- rhombohedral CrBr3, -1.5% biaxial strain in the (0001) plane: vdW-DF-C09 calculated Eg 1.3 eV [measured: unstrained CrBr3 (R-3): optical gap = 1.68 eV (4.2 K, optical absorption)]
- MgYGa (P-62m): PBEsol+U calculated Eg 0.0 eV
- PbTe (Fm-3m), at 4 GPa: LDA calculated Eg 0.5 eV [measured: PbTe (Fm-3m) at ambient pressure: band gap = 0.32 eV (298 K)]
- CsCl-type CsAu (Pm-3m), +2.4% uniaxial strain along [001]: HSE06@PBE calculated Eg 1.2 eV [measured: unstrained CsAu (CsCl type, Pm-3m): optical gap = 2.6 eV (298 K)]
- Ge2CO6 (C222), at 5 GPa: PBE calculated Eg 3.5 eV
- Li2TaNbO6 (R3), +4.5% biaxial strain in the (0001) plane: HSE06@PBE calculated Eg 5.8 eV
- LiBr (P6_3/mmc): PBE calculated Eg 4.9 eV [measured: LiBr (NaCl structure, Fm-3m): band gap = 7.6 eV]
- NiAl (C2/m), +2% biaxial strain in the (010) plane, other dimensions held: SCAN calculated Eg 0.0 eV [measured: unstrained NiAl (CsCl structure, Pm-3m): band gap = 0 eV (metallic, no gap)]